Formula & Space group & Case & Functional & Remark & Result & expt. \\
\hline
LuCo$_3$B$_2$ & No. 191 & - & r2SCAN & - & lattice constant a 4.930 Å; cell length c 2.962 Å & a = 4.959, c = 3.035 Å (diffraction) \\
TaVMo$_2$O$_{11}$ & No. 160 & - & HSE06+D3 & - & lattice constant a 5.501 Å; cell length c 25.25 Å; mass per unit volume 4.515 g/cc; average nearest-neighbor distance ⟨d$_{NN}$⟩ 1.757 Å; mean interlayer d-spacing 8.418 Å & - \\
Sr6Hf6HO17 & I422 & - & r2SCAN & - & lattice constant a 5.760 Å; cell length c 24.78 Å & - \\
In7P6As & R3m & S substituting for P (site 6 of 6), 16.7% S & r2SCAN & - & lattice constant a 4.236 Å; cell length c 72.18 Å; average of the 4 shortest interatomic distances from the doping site 2.620 Å; change in average atomic volume 2.199 % & - \\
Ni$_9$Si$_2$Sb & No. 123 & Co substituting for Ni (Co$_\text{Ni}$) (site 2 of 4), doped with 11.1% cobalt & r2SCAN & - & lattice constant a 3.563 Å; cell length c 10.48 Å; average of the 12 shortest interatomic distances from the doping site 2.459 Å; change in average atomic volume -0.276 % & - \\
potassium chromite (KCrO$_2$) & No. 12 & Sn substituting for Cr (Sn$_\text{Cr}$), 1 out of 8 & r2SCAN & - & lattice constant a 5.371 Å; lattice constant b 3.099 Å; cell length c 6.236 Å; average of the 6 shortest interatomic distances from the doping site 2.203 Å; change in average atomic volume 3.635 % & - \\
InAl$_2$P$_2$As & No. 8 & - & r2SCAN & - & lattice constant a 13.29 Å; lattice constant b 4.017 Å; cell length c 5.686 Å & - \\
Sr$_4$Pd$_5$Zn$_3$ & No. 187 & - & r2SCAN & - & lattice constant a 4.414 Å; cell length c 16.93 Å & - \\
Ti4AgC3 & P63/mmc & B substituting for C (site 2 of 2), 16.7% B & r2SCAN & - & lattice constant a 3.083 Å; cell length c 24.05 Å; average of the 6 shortest interatomic distances from the doping site 2.210 Å; change in average atomic volume 1.436 % & - \\
Al$_8$P$_5$Sb$_3$ & No. 38 & Si substituting for P (Si$_\text{P}$) (site 1 of 4), 1 out of 20 & r2SCAN & - & lattice constant a 4.037 Å; lattice constant b 8.124 Å; cell length c 23.06 Å; average of the 4 shortest interatomic distances from the doping site 2.417 Å; change in average atomic volume 0.310 % & - \\
Mg$_3$CoAu$_2$ & No. 123 & - & r2SCAN & doubtful: the cells may be in different spin or electronic states, so their differences needn't come from the stated change & lattice constant a 3.130 Å; cell length c 9.809 Å; mass per unit volume 9.086 g/cc; average nearest-neighbor distance ⟨d$_{NN}$⟩ 2.719 Å; average distance from Co to its 8 nearest neighbors 2.630 Å & - \\
PtAuAg$_2$ & No. 166 & - & r2SCAN & - & lattice constant a 2.837 Å; cell length c 28.73 Å; mass per unit volume 15.12 g/cc; average nearest-neighbor distance ⟨d$_{NN}$⟩ 2.837 Å; separation of the closest pair of atoms 2.837 Å & - \\
SnSi$_6$C & No. 156 & - & r2SCAN & - & lattice constant a 3.749 Å; cell length c 12.62 Å & - \\
Sc$_4$C$_2$Bi & No. 166 & Cd substituting for Bi (Cd$_\text{Bi}$), 1 out of 4 & r2SCAN & - & lattice constant a 3.379 Å; cell length c 39.30 Å; average of the 12 shortest interatomic distances from the doping site 3.272 Å; change in average atomic volume -0.421 % & - \\
AgTl$_2$CrCl$_6$ & No. 12 & In substituting for Tl (In$_\text{Tl}$), 1 out of 8 & r2SCAN & - & lattice constant a 12.18 Å; lattice constant b 7.026 Å; cell length c 7.215 Å; average of the 5 shortest interatomic distances from the doping site 3.282 Å; change in average atomic volume -0.177 % & - \\
Zr$_4$AlC$_2$Sb & No. 187 & - & r2SCAN & - & lattice constant a 3.376 Å; cell length c 14.34 Å & - \\